According to DFT-PBE, a neutral Ga_Sb center (site 1 of 2) in Ga2PSb [R3m, no. 160] (32-atom simulation cell) has a mean outward shift of the defect site's first shell of neighbours of -0.145 Å and a largest shift of a host atom of 0.156 Å.

According to DFT-r2SCAN, a ThCoSi3(1 0 0) slab [I4mm, no. 107] (8.3 Å thin film) has a density of states within about 0.2 eV of the Fermi level of 0.348 states/eV per atom.

According to DFT-r2SCAN, Cd2MgZnS3Te [Pm, no. 6] has a computed widest gap near the Fermi level of 1.636 eV and a computed gap between filled and empty levels of 1.636 eV.

According to DFT-PBEsol, the (11-20) surface of HfTiN2 [P-6m2] (7.6 Å film) has a mean distance to the nearest neighbour of 2.063 Å, a distance between the film's outermost nuclei of 6.085 Å and a shortest distance between two atoms of 1.953 Å.

At the HSE06@PBE level, an A-type Y2O3(0001) slab [P-3m1, no. 164] (17.3 Å thin film) shows a computed smallest direct gap of 5.961 eV. When bulk Y2O3 (Ia-3) is measured, the band gap is 5.5 eV.

At the DFT-PBEsol level, CoFe [P-6m2, no. 187] shows a density of states within about 0.2 eV of the Fermi level of 1.557 states/eV per atom, a mean Fermi velocity of 2.236 10⁵ m/s, a spin polarisation near the Fermi level of -57.60 % and a largest spin moment on one atom of 2.366 μB. When CoFe (Pm-3m) is measured, the ordered moment is 2.9 μB (for Fe, ordered alloy, neutron diffraction and magnetometer).

At the DFT (LDA) level, a Cs2KRbS6(0 1 0) slab [Cm, no. 8] (15.3 Å thin film) (remark: doubtful: it includes the strain energy of another functional's geometry) shows a surface energy of 0.31 J/m².

At the PBE+D3(BJ) level, a neutral Sb vacancy (next to 4 Al) in Ga2Al3As3Sb2 [Cm] (30-atom cell, from the pure elements) (remark: doubtful: it includes the strain energy of another functional's geometry) shows a formation energy of 2.76 eV.

At the DFT-PBE level, LiCuAgTeS3I [P1, no. 1] shows a computed band gap of 1.05 eV.

At the DFT-PBEsol level, an atomically thin sheet of WReMoS6 (remark: doubtful: the cell and its end members may not have kept one structure) shows an energy of mixing from WMo2S6 and WRe2S6 as such sheets of 3.436 meV/atom.

At the r2SCAN+D4 level, a neutral As vacancy in Al3As2Sb [I-4m2] (30-atom cell, from the pure elements) (remark: doubtful: it includes the strain energy of another functional's geometry) shows a formation energy of 4.63 eV.

According to DFT-PBE, a H_O center in delta-Ga2O3 (1 out of 24) has a substitution energy of 4.67 eV.

According to rev-vdW-DF2, an atomically thin sheet of Ge2SeTe [Pmc21, no. 26] (2 layers thick) (remark: doubtful: the cells may differ in a second way, such as a distortion that only some of them made, so their differences needn't come from the stated change) has an ionization energy of 4.39 eV.

According to DFT-PBEsol, MgCdZn2O4 [P3m1, no. 156] has an elastic constant C13 of 100.8 GPa, an elastic constant C33 of 192.9 GPa and an elastic constant C44 of 24.17 GPa.

At the DFT-PBEsol level, Na substituting for Rb in rock-salt RbH [Fm-3m] (1 in 27) shows a computed widest gap near the Fermi level of 2.690 eV and a computed gap between filled and empty levels of 2.690 eV. Experiment gives undoped RbH (Fm-3m) a band gap of 4.91 eV (powder, optical transmission).

According to PW91, a neutral P_i center in GaAl5P6 [C222, no. 21] (24-atom simulation cell) (remark: doubtful) has a net spin moment of the cell of 0.404 μB and a largest spin moment on one atom of 0.050 μB.

According to DFT (LDA), a neutral V_Sb center in a sheet of BiSbTe3 (20-atom simulation cell) has a computed widest gap near the Fermi level of 0.502 eV and a computed gap between filled and empty levels of 0.000 eV.

According to DFT-r2SCAN, a (1 0 1) slab of rutile (TiO2) (12.5 Å thin film) has an ionization energy of 6.93 eV. Experiment gives TiO2 (P42/mnm) an ionisation energy of 7.57 eV (single crystal, (001) face, UPS work function plus XPS valence-band edge).

At the SevenNet-0 (machine-learned potential) level, a neutral V_Mo center (next to 3 Mo, 3 Nb and 2 W) in NbW3Mo3 [R3m, no. 160] (28-atom host supercell, chemical potentials taken from the elemental phases) shows a formation energy of 2.30 eV.

According to DFT-PBEsol, the (010) surface of NaCoO2 [Pmmn] (6.5 Å film) has a density of states within about 0.2 eV of the Fermi level of 0.652 states/eV per atom, a spin polarisation near the Fermi level of -80.04 % and a largest spin moment on one atom of 1.590 μB.

According to vdW-DF-C09, Sb substituting for W in WVS4 [P-6m2] (1 in 4) has a density of states within about 0.4 eV of the Fermi level of 0.456 states/eV per atom, a spin polarisation near the Fermi level of -13.70 %, a net spin moment of the cell of 2.413 μB and a largest spin moment on one atom of 0.657 μB.

At the DFT (LDA) level, a RbScO2(11-20) slab [R-3m, no. 166] (9.6 Å thin film) shows an electron affinity of 1.28 eV.

At the HSE06@PBE level, a sheet of Janus SnSSe [P3m1] (4 layers) (remark: doubtful) shows an electron affinity of 4.85 eV.

According to PBE+D3(BJ), an atomically thin sheet of In2Te3 [R-3m, no. 166] (1L) has a cleavage energy of 0.56 J/m².